DFT results

Within AM05, Nb2Pt [I4/mcm] (remark: without LO-TO splitting) is found to have a highest zone-center phonon frequency of 269 cm⁻¹.
VNb3C2P2 [P3m1] was studied in HSE06, where its volume equals 13 Å³ per atom.
Ba3Sn2O7 [Cmmm] (ε_biax = -1% in the (001) plane) was studied in PBEsol, where its computed band gap equals 1.9 eV.
ordered Ba0.8Sr0.2O [I4/m] ([110], [001] shear strain component = +2.25%) was studied in PBEsol, where its lowest optical phonon at the zone centre (negative if imaginary) equals 52.35 cm⁻¹, its mean electronic relative permittivity equals 4.228 and its long-wavelength refractive index (mean over directions) equals 2.056.
Within GFN1-xTB (tight binding), InB3P4 [P-4m2] is found to have a density of states within about 0.2 eV of the Fermi level of 0.057 states/eV per atom.
Within LDA, vanadium diantimonide [I4/mcm] (ε_biax = -3% in the (110) plane) is found to have a volume of 18 Å³ per atom. Experiment gives unstrained VSb2 (I4/mcm) a volume of 20.18 Å³/atom (293 K, diffraction).
ordered Ta1.5Nb2.5Pt [Amm2] ([010], [100] shear strain component = +3.6%) was studied in SCAN+rVV10, where its density of states within about 0.2 eV of the Fermi level equals 0.971 states/eV per atom, its energy relative to the unstrained cell equals 4.978 meV/atom and its shear stress equals 2.880 GPa.
CuHg2InSe4 [I-4] (ε_biax = +1% in the (001) plane) was studied in r²SCAN, where its strain normal to the (001) plane equals -1.460 %.
ordered W0.75Mo0.25S2 [Pmm2] was studied in r2SCAN+D3(BJ), where its volume equals 18 Å³ per atom.
In3SbSe2 [I4/mmm] was studied in PBEsol, where its lowest optical phonon at the zone centre (negative if imaginary) equals 28.81 cm⁻¹.
Within PBEsol, Sr2V2O7 [C2/m] is found to have a volume of 16 Å³ per atom. Experiment gives Sr2V2O7 (P41) a volume of 14.50 Å³/atom (diffraction).
Ga3Al3P2Sb4 [P3m1] was studied in PET-MAD-S 1.6 (machine-learned potential), where its bulk modulus equals 56 GPa.
Within r²SCAN, YAg2In [I4/mmm] is found to have a density of states within about 0.4 eV of the Fermi level of 0.336 states/eV per atom.
Rh3NiGa2 [P-3m1] (+0.75% shear strain between [0001] and [11-20]) was studied in vdW-DF-cx, where its density of states within about 0.2 eV of the Fermi level equals 0.971 states/eV per atom, its spin polarisation near the Fermi level equals -27.82 % and its largest spin moment on one atom equals 0.482 μB.
Within LDA, NbRh [P4/mmm] (+0.8% biaxial strain in the (100) plane) is found to have a lowest optical phonon at the zone centre (negative if imaginary) of 157.6 cm⁻¹.
Within LDA, La2Ge2Se [R-3m] ([0001], [11-20] shear strain component = +1.5%) is found to have a density of states within about 0.2 eV of the Fermi level of 0.384 states/eV per atom.